With r2SCAN meta-GGA, we obtain for Zn7Be8IrS16 (P1) a volume of 17.1 Å³ per atom. In the lab, Y2Co3Al9 (Cmcm) shows a volume of 15.83 Å³/atom (diffraction). With r2SCAN meta-GGA, we obtain for Y2Co3Al9 (Cmcm) a volume of 15.5 Å³ per atom. Calculations on Sc3SbTe2 (R3m) (no spin) with r2SCAN+rVV10 yield a volume of 25.4 Å³ per atom. Calculations on Sr2GaSnN (P2_1/m) with r2SCAN+rVV10 yield a volume of 24.6 Å³ per atom. With r2SCAN meta-GGA, we obtain for Sm2Mo3O12 (C2/c) a volume of 14.0 Å³ per atom. Calculations on SmPd3S4 (Pm-3n) with r2SCAN meta-GGA yield a volume of 18.9 Å³ per atom. Calculations on Ca3Al2Ge2 (Immm) with r2SCAN meta-GGA yield a volume of 24.8 Å³ per atom. With HSEsol, we obtain for Pb7CuSn24Te32 (Cm) a volume of 31.7 Å³ per atom. Calculations on Ti5TaC3 (C2/m) with r2SCAN meta-GGA yield a volume of 13.3 Å³ per atom. With r2SCAN+rVV10, we obtain for Sm3TmO6 (R-3) a volume of 15.6 Å³ per atom. With r2SCAN+rVV10, we obtain for Zr2Sb (I4/mmm) a volume of 22.5 Å³ per atom. Calculations on Ge4SbSe5 (Immm) with r2SCAN+rVV10 yield a volume of 22.7 Å³ per atom. With r2SCAN0, we obtain for Ca23MgHf4O32 (Cmmm) a volume of 14.2 Å³ per atom. Calculations on BaBiS2F (P4/nmm) with HSE06+D3 yield a volume of 23.7 Å³ per atom. With r2SCAN+U, we obtain for Ca3CuFe12Ti16O48 (P1) a volume of 10.4 Å³ per atom. With r2SCAN meta-GGA, we obtain for La3Nb8O24 (Pmm2) a volume of 14.0 Å³ per atom. With r2SCAN meta-GGA, we obtain for BaOsO3 (Pm-3m) a volume of 13.1 Å³ per atom. Calculations on Li2MgAg (F-43m) with r2SCAN meta-GGA yield a volume of 17.6 Å³ per atom. With r2SCAN meta-GGA, we obtain for ErAl2Si2 (P-3m1) a volume of 19.6 Å³ per atom. Calculations on Ge2TeSe (R-3m) with HSE06+D3 yield a volume of 23.0 Å³ per atom. With r2SCAN+D4, we obtain for Bi8Se3 (R-3m) a volume of 32.7 Å³ per atom. Experimentally, ZnSb2O6 (P42/mnm) has a volume of 11.19 Å³/atom (diffraction). With r2SCAN+rVV10, we obtain for ZnSb2O6 (P42/mnm) a volume of 11.2 Å³ per atom. Calculations on HfZr7Mo16O64 (C2/m) with rev-vdW-DF2 yield a volume of 15.9 Å³ per atom. Calculations on Ba(AsF6)(BF4) (Pnma) with r2SCAN meta-GGA yield a volume of 15.3 Å³ per atom.